- monoclinic Ba3Zn2Al (C2/c, #15), (100) slab: r2SCAN meta-GGA WF 2.33 eV
- tetragonal Ti7Al24Sb (P4/mmm, #123): r2SCAN meta-GGA ΔH_f -0.31 eV atom⁻¹
- orthorhombic PNF2 (Cmc21, #36), Si-on-P substitution (Si_{P}): the study of a defect (r²SCAN+rVV10, along one configuration coordinate) Huang–Rhys parameter S of the defect center 10.9, RT width of the acceptor PL band 0.824 eV
- rhombohedral Gd3YO6 (R-3, #148), (21-34) slab: r2SCAN meta-GGA ionization energy 4.53 eV
- rhombohedral NbW4 (R-3m, #166): r2SCAN meta-GGA shear modulus 133 GPa, Young's modulus of elasticity 347 GPa
- trigonal Sr5Ta4O15 (P-3c1, #165), (0001) slab: r2SCAN meta-GGA ionization energy 5.40 eV
- orthorhombic ZrNbB2 (Amm2, #38), (001) slab: RPBE RPBE ΔE_ads(*N) -2.51 eV
- tetragonal CeRuAsN (P4/nmm, #129): r2SCAN meta-GGA magnetic moment 0.00 μB per atom
- hexagonal Pd2SnTe (P-6m2, #187), (10-10) slab: r²SCAN+rVV10 surface energy σ 0.97 J m-2
- cubic Ni2C6P2O9 (P-43m, #215): an optimally tuned hybrid calculated bandgap 5.84 eV
- Sc4BiSe2 (Cmcm): r2SCAN meta-GGA magnetic moment 0.00 μB per atom
- cubic Co2AlSn (Fm-3m, #225): r2SCAN meta-GGA highest magnetic moment on any atom 0.87 μB, J_s 0.32 T, abs(P(E_F)) 25 %, FM stabilisation energy against the most favourable competing order 56 meV per magnetic atom
- cubic HoPt7 (Fm-3m, #225), (331) slab: r2SCAN meta-GGA surface energy σ 1.79 J m-2
- orthorhombic Sr23Hf4RuO32 (Cmmm, #65): r2SCAN meta-GGA mass density 5.43 g cm⁻³, energy relative to competing phases 76 meV per atom, cohesive energy (E_coh) 5.80 eV atom⁻¹
- orthorhombic CeCuSi2 (Cmcm, #63): r2SCAN meta-GGA mass density 5.99 g cm⁻³, energy relative to competing phases 23 meV per atom, cohesive energy (E_coh) 4.92 eV atom⁻¹, total DOS at the Fermi energy 0.40 per eV per atom
- tetragonal V8Ru (I4/mmm, #139): r2SCAN meta-GGA mass density 7.12 g cm⁻³, energy relative to competing phases 3 meV per atom, cohesive energy (E_coh) 5.00 eV atom⁻¹, total DOS at the Fermi energy 1.28 per eV per atom
- orthorhombic Ca2HfO4 (Pbam, #55): r2SCAN meta-GGA elongation of the Wulff shape 1.26, flatness of the equilibrium crystal habit 1.002, fractional area of the dominant set of symmetry-equivalent faces on the Wulff polyhedron 32 %, Wulff-averaged surface energy 1.22 J m-2, E_f of a 5 nm nanoparticle -3.396 eV atom⁻¹, sphericity Ψ of the equilibrium particle shape 0.92
- cubic Dy3Ag3Bi4 (I-43d, #220): r2SCAN meta-GGA clamped-ion permittivity ε_∞ computed with the r2SCAN functional 28.11
- trigonal Sc15MoC8 (P3m1, #156): r2SCAN meta-GGA bulk modulus B_0 86 GPa
- tetragonal In31MoO32 (I4mm, #107): r2SCAN meta-GGA V/N 18.2 Å^3/atom
- CsPd2In9 (P6/mmm): r²SCAN+rVV10 elongation of the Wulff shape 1, flatness of the equilibrium crystal habit 1, fractional area of the dominant set of symmetry-equivalent faces on the Wulff polyhedron 40 %, Wulff-averaged surface energy 0.64 J m-2, E_f of a 5 nm nanoparticle -0.200 eV atom⁻¹, sphericity Ψ of the equilibrium particle shape 0.96
- rhombohedral PbZr4Se8 (R-3m, #166): r²SCAN+rVV10 elongation of the Wulff shape 1, flatness of the equilibrium crystal habit 1.93, fractional area of the dominant set of symmetry-equivalent faces on the Wulff polyhedron 36 %, Wulff-averaged surface energy 0.45 J m-2, E_f of a 5 nm nanoparticle -1.302 eV atom⁻¹
- trigonal Ge2As2Se5 (P-3m1, #164): optB86b-vdW V/N 22.7 Å^3/atom
- rhombohedral LaAlO3 (R-3c): HSE06 hybrid DFT calculated bandgap 5.48 eV [expt.: band gap = 5.6 eV (single crystal, optical measurement)]
- hexagonal Pt3ZnB (P-62m, #189): r2SCAN meta-GGA V/N 13.9 Å^3/atom
- triclinic In3AsSe6 (P-1, #2), (001) slab: r²SCAN+rVV10 ionization energy 5.82 eV
- orthorhombic Sr2BiFeSe5 (Pnma, #62): HSE06 hybrid DFT calculated minimum vertical gap between the valence and conduction bands 1.75 eV, calculated E_gap with SO coupling 1.51 eV
- cubic V6IrSi (Pm-3, #200): r2SCAN meta-GGA minimum site-exchange energy of two unlike atoms -0.50 eV
- zinc-blende CdS (F-43m, #216), N interstitial (N_{i}): r2SCAN meta-GGA E_bind (single N interstitial) -3.74 eV, relaxation volume of one N interstitial 13.8 Å³, change in the cell's net magnetic moment due to a single nitrogen interstitial 1 μB
- tetragonal Ag2ZnSiTe4 (I-42m, #121), neutral Te-site vacancy (V_{Te}): r²SCAN+rVV10 total magnetic moment change ΔM upon vacancy formation 0.00 μB
- YbRe3O12 (P63/m): r2SCAN meta-GGA elongation of the Wulff shape 2.39, flatness of the equilibrium crystal habit 1, fractional area of the dominant set of symmetry-equivalent faces on the Wulff polyhedron 64 %, Wulff-averaged surface energy 0.14 J m-2, E_f of a 5 nm nanoparticle -2.038 eV atom⁻¹
- monoclinic YIn15Sb16 (Cm, #8): HSE06 hybrid DFT calculated bandgap 0.61 eV